Simulation summary

When a V_O^{0} center (site 1 of 6) in MoWO6 in Pm (32-atom cell) is calculated with rVV10 (remark: doubtful), the net spin moment of the cell is 0.222 μB and the largest spin moment on one atom is 0.051 μB.
We ran DFT-PBEsol on BiInAg in Imm2 and found that its computed band gap is 0.0 eV.
We ran DFT-PBE on In2NAs in R3m (under -2% of biaxial strain in the (0001) plane (on the ordered crystal's own axes)) and found that its lattice constant a is 3.847 Å and its lattice constant c is 20.27 Å.
We ran DFT-PBE on the MnVP (100) surface in P4/nmm (3.5 Å film) and found that its work function is 4.4 eV.
We ran rVV10 on rock salt ZrC in Fm-3m and found that its density of states within about 0.4 eV of the Fermi level is 0.157 states/eV per atom.
When Al2In2ScYN6 in C2 is calculated with DFT-PBE, the density is 5.952 g/cm³, the mean distance to the nearest neighbour is 2.150 Å, the lattice constant a is 5.612 Å, the lattice constant b is 9.529 Å, the lattice constant c is 5.602 Å and the β of the conventional cell is 110.9 °.
When the (0001) surface of β-Si3N4 in P63/m (4.4 Å film) is calculated with DFT-PBEsol, the ionization energy is 5.8 eV.
We ran DFT-PBE on Ir3Te5Se in Cm and found that its volume is 24 Å³ per atom.
We ran DFT (LDA) on the TaTiSi4 (110) surface in F222 (6.2 Å film) and found that its work function is 4.5 eV.
We ran PET-OMAD-S (machine-learned potential) on Ba-I and found that its volume is 58 Å³ per atom. As measured, Ba (Im-3m) has a volume of 62.50 Å³/atom (5 K, diffraction).
When Cs2SbCl6 in I41/amd is calculated with DFT-PBEsol, the lattice constant a is 10.34 Å and the lattice constant c is 20.69 Å. In experiments on it, a = 10.465, c = 21.009 Å (powder neutron diffraction).
When a sheet of Ti2N2ClBr in Pmm2 (2 layers) is calculated with PBE+D3(BJ) (remark: doubtful), the electron affinity is 5.5 eV.
When the (110) surface of ZrTi2N3 in I4/mmm (4.4 Å film) is calculated with DFT-PBEsol, the mean distance to the nearest neighbour is 2.086 Å, the distance between the film's outermost nuclei is 2.225 Å and the shortest distance between two atoms is 2.051 Å.
When a 2D form of BiSbSeTe2 in R3m (2 layers) is calculated with HSE06@PBE (remark: doubtful), the electron affinity is 4.4 eV.
We ran DFT (LDA) on Ge2SiN4 in P21/m and found that its lattice constant a is 7.834 Å, its lattice constant b is 3.005 Å and its lattice constant c is 7.865 Å.
We ran DFT-PBEsol on Ga2AlN3 in Imm2 and found that its formation energy is -0.9 eV per atom.